Simulation summary

## iodopyromorphite (Pb5(PO4)3I)
r²SCAN results
volume: 16.1 Å³ per atom
experiment: volume 15.16 Å³/atom (diffraction)

## Au12Zn3Al in P4/mmm, no. 123
r²SCAN results
volume: 16.7 Å³ per atom

## LiBa4Pu3O12 in C2/m
r2SCAN+U results
volume: 16.2 Å³ per atom

## NaSrHfSbO6 in F-43m
r²SCAN results
volume: 13.0 Å³ per atom

## Mg2Ir5B2As in P4/mbm, no. 127
r²SCAN results
volume: 13.1 Å³ per atom

## Th2PaS3 in P-3m1, no. 164
r²SCAN results
volume: 22.6 Å³ per atom

## SmCoGe in Pnma, no. 62
r²SCAN results
volume: 18.5 Å³ per atom

## CsUP3O11 in P2_1/c, no. 14
r²SCAN results
volume: 15.7 Å³ per atom
experiment: volume 15.26 Å³/atom (diffraction)

## Mn2Pd7Au2 in Imm2, no. 44
r²SCAN results
volume: 15.8 Å³ per atom

## AgPtF4 in I4/mcm, no. 140
r²SCAN results
volume: 14.1 Å³ per atom

## half-Heusler TiIrSb in F-43m, no. 216
r²SCAN results
volume: 19.3 Å³ per atom

## Sr3Mg2Al4 in C2/m, no. 12
r²SCAN results
volume: 28.8 Å³ per atom